Simulation summary

Task: estimate the r²SCAN+D3(BJ) result for a neutral vacant Se site (site 2 of 3) in ordered GaSe<sub>0.75</sub>S<sub>0.25</sub> (C2/m, No. 12) (pure-element reservoirs, 32-atom supercell).
Answer: E<sub>form</sub> 3.32 eV

Q: What does PET-MAD-S 1.6 (machine-learned potential) give for LaAsP (P21/c)?
A: The E<sub>form</sub> is -1.23 eV atom⁻¹.

Task: estimate the HISS result for the (010) surface of KNaPdS<sub>2</sub> (Cmc2<sub>1</sub>, No. 36) (slab thickness = 5.5 Å).
Answer: ionization potential 3.80 eV

Q: What does GGA-PBEsol give for YAu (Cmcm)?
A: The V/N is 23.1 Å³/atom.
In experiments on YAu (Pm-3m), the volume is 22.54 Å³/atom (diffraction).

Task: estimate the r²SCAN result for P on the S site (site 4 of 5) in ordered Hg<sub>0.25</sub>Zn<sub>0.75</sub>S<sub>0.625</sub>Se<sub>0.375</sub> (P3m1, No. 156) (1 of 15 replaced).
Answer: lattice parameter along the a axis 3.932 Å, c 26.52 Å, average distance from the dopant site to its 4 nearest neighbors 2.314 Å and lattice volume change on a per-atom basis -0.072 %

Task: estimate the MACE-MPA-0 (machine-learned potential) result for the (010) surface of Ca<sub>3</sub>Co<sub>4</sub>Ga<sub>2</sub> (C2/m, No. 12) (slab thickness = 4.1 Å).
Answer: surface energy 1.01 J m⁻²

Task: estimate the GGA-PBEsol result for Ni<sub>3</sub>CdO<sub>7</sub> (R-3, No. 148).
Answer: E<sub>form</sub> -0.83 eV atom⁻¹

Task: estimate the r²SCAN result for Pd on the Cu site in delafossite copper indium oxide (R-3m, No. 166) (1 of 7 replaced).
Answer: lattice parameter along the a axis 3.297 Å, c 17.59 Å, average distance from the dopant site to its 2 nearest neighbors 2.033 Å and lattice volume change on a per-atom basis 0.338 %